First-principles data

V₄AuO₁₀ in C2/m, No. 12 | PBE+U | largest local magnetic moment (spin contribution): 0.990 μ_B
PbZnS2 in P3m1 | rev-vdW-DF2 | directionally averaged hole effective mass (harmonic mean): 0.578 mₑ
wurtzite CuI in P63mc | PBE+D3(BJ) | volume: 26.9 Å³ per atom [experiment: volume = 28.51 Å³/atom (diffraction)]
rock-salt ZrN, +1.5% strain along [001], no Poisson relaxation | DFT-LDA | calculated band gap: 0.00 eV [experiment: unstrained ZrN (NaCl type, Fm-3m): band gap = 0 eV (a metal, no gap)]
In₂GaAlO₆ in R3, No. 146 | MACE-MPA-0+D3(BJ) (machine-learned potential) | volume: 10.8 Å³ per atom
HfZrC₂ in P4/mmm, No. 123, -4.5% strain along [100], no Poisson relaxation | DFT-LDA (remark: without LO-TO splitting) | highest-frequency Γ mode without LO–TO splitting: 582 1/cm
AlB₃N₄ in P6̄m2, No. 187 | PBE+D3 | volume: 11.1 Å³ per atom
tetragonal BaFe₂As₂, uniaxial strain ∥ [001]: -0.8% | GGA-PBEsol | a: 3.910 angstrom | cell parameter along the c axis: 12.26 angstrom | density ρ: 7.070 g/cm³ | nearest-neighbor distance averaged over all atoms: 2.498 angstrom | shortest Ba nearest-neighbour distance: 3.341 angstrom | distance from barium to the furthest atom in its first coordination sphere: 4.251 angstrom [experiment: unstrained BaFe2As2 (I4/mmm): a = 3.963, c = 13.022 Å (powder XRD)]